Calculated properties

compound, space group, case, functional, remark, result, expt.
CdI2-type MgBr2, P-3m1, -, r2SCAN+rVV10, -, formation energy -1.71 eV per atom, "formation enthalpy = -524.2 kJ/mol (powder, 298 K, solution calorimetry)"
LiSiON, "Pca2_1, #29", -, PBE, -, shear modulus 83 GPa; Young's modulus 196 GPa, -
RuO4 (ruthenium(VIII) oxide), "C2/c, #15", -, HSE06, -, calculated band gap 3.67 eV, -
Sc6Sn2As, "P-62m, #189", -, r2SCAN, -, largest atomic moment 0.42 μB; magnetisation 0.26 T; size of the spin polarisation at Fermi level 41 %; lead of parallel spins over the best other order 5 meV per magnetic atom, -
Cs3MgInSn3, "Pmn2_1, #31", -, PBE, -, formation energy -0.25 eV per atom, -
Ti6RhSb, Pm-3, -, PBE, -, magnetic moment 0.00 μB per atom, -
NaGdSiS4, P212121, -, r2SCAN, -, volume 24.4 Å³ per atom, -
IrPb2, "Fm-3m, #225", -, r2SCAN, -, density 13.81 g/cm³; energy above competing phases 90 meV/atom; cohesive energy 4.16 eV/atom; states at Fermi level 0.38 per eV per atom, -
CsTiCl4, "P4/mbm, #127", -, r2SCAN+U+rVV10, -, volume 29.2 Å³ per atom, -
TaO2Cl, Cmcm, -, r2SCAN+rVV10, -, magnetic moment 0.00 μB per atom, -
CsPuCl6, "Pmmn, #59", -, r2SCAN, -, calculated least direct gap 1.24 eV, -
GeH2Br2 (dibromogermane), "P2_1, #4", -, rev-vdW-DF2, -, volume 22.1 Å³ per atom, -
KMgInSb2, "Pnma, #62", -, r2SCAN+rVV10, -, volume 32.4 Å³ per atom, -
CrS (chromium monosulfide), "P4/nmm, #129", -, r2SCANh, -, calculated least direct gap 1.21 eV; density 3.42 g/cm³, CrS (phase not stated): density = 3.97 g/cm³ (powder)
BaAuI3, "P4/nmm, #129", -, HSE06, -, volume 47.6 Å³ per atom, -
TaON (tantalum oxynitride), "Pmn2_1, #31", -, r2SCAN, -, formation energy -2.08 eV per atom, -
Rb2Ag2ZrS4, "C222, #21", -, r2SCAN+rVV10, -, density 4.16 g/cm³; energy above competing phases 17 meV/atom; cohesive energy 4.11 eV/atom, -
NdFeNi3B, "P6/mmm, #191", "double counting: fixed, kelvin: 600", PBEsol+DMFT at 600 K with a fixed double counting, 4f levels left out, "magnetic ions' share of the states at the poorer edge of the gap by DMFT, taken as 0 if there is no gap or a wide band sets it 0.0 %", -
TlCr5Te2Se6, "C2/m, #12", -, PBE, -, volume 23.0 Å³ per atom, -
Cs2PbCrCl6, "I4/mmm, #139", -, r2SCAN+U+rVV10, -, formation energy -1.77 eV per atom, -
CoSeO4·H2O, C2/c, -, "PBEsol+DMFT at 600 K, paramagnetic", -, largest instantaneous local moment along one axis by DMFT 2.90 μB; paramagnet's largest lasting local moment along one axis by DMFT 2.9 μB; gap of the paramagnet by DMFT 3.2 eV, -
MgCo4P2, "P4_2/mnm, #136", -, r2SCAN, -, density 6.51 g/cm³; cohesive energy 4.29 eV/atom; states at Fermi level 0.581 per eV per atom, -
GdU2O5F, P-3m1, -, r2SCAN, -, density 9.84 g/cm³; cohesive energy 7.15 eV/atom, -
MoTeS, "F-43m, #216", -, r2SCAN+D4, the magnetic order is undecided, magnetic moment 0.06 μB per atom, -